DFT results

1. trigonal Hf2NiCu3AlGa (space group P3m1, trigonal), 2:2 superlattice: PET-OMat-S (machine-learned potential) volume 15.0 Å³ per atom
2. tetragonal Zn4SSe3 (space group I-42m, tetragonal): HSE06 volume 22.3 Å³ per atom
3. orthorhombic YSeS (space group Pmmm, orthorhombic), 1:1 superlattice: PBEsol volume 23.1 Å³ per atom
4. 3R-molybdenum disulfide (space group R3m, rhombohedral): r2SCAN+D3(BJ) volume 17.8 Å³ per atom [experiment: volume 17.61 Å³/atom (diffraction)]
5. trigonal Cu2C2N2SeS (space group P3m1, trigonal), 1:1 superlattice: PBEsol volume 18.0 Å³ per atom
6. rhombohedral Hf2Zr2CuZnGa2 (space group R-3m, rhombohedral), 2:2 superlattice: SevenNet-0 (machine-learned potential) volume 18.1 Å³ per atom
7. Sr2La2CoRh (space group C2/m), 2 + 2 superlattice: r2SCAN+rVV10 volume 31.8 Å³ per atom
8. rhombohedral Ta3Nb3Zn2 (space group R32, rhombohedral), 1:1 superlattice: r²SCAN volume 17.0 Å³ per atom
9. hexagonal NbMoCN (space group P-6m2, hexagonal), 4:4 superlattice: vdW-DF volume 11.1 Å³ per atom
10. monoclinic HfLi2Ag2Hg (space group Cm, monoclinic): PBEsol volume 17.5 Å³ per atom
11. tetragonal Fe2CoPt (space group I4/mmm, tetragonal): PET-OMat-S (machine-learned potential) volume 12.7 Å³ per atom
12. trigonal Zr6CN2 (space group P-31m, trigonal): HSE06 volume 16.6 Å³ per atom
13. monoclinic Sc2InAlN4 (space group Pm, monoclinic): GAM volume 14.0 Å³ per atom
14. triclinic Zn2Sn2PBi2Sb (space group P1, triclinic): PBEsol volume 29.9 Å³ per atom
15. MgZnC (space group P4/nmm), 1 + 1 superlattice: PET-OMat-S (machine-learned potential) volume 12.5 Å³ per atom
16. tetragonal LiCuAl2Se2S2 (space group P-4, tetragonal), 2:2 superlattice: PET-OMat-S (machine-learned potential) volume 20.9 Å³ per atom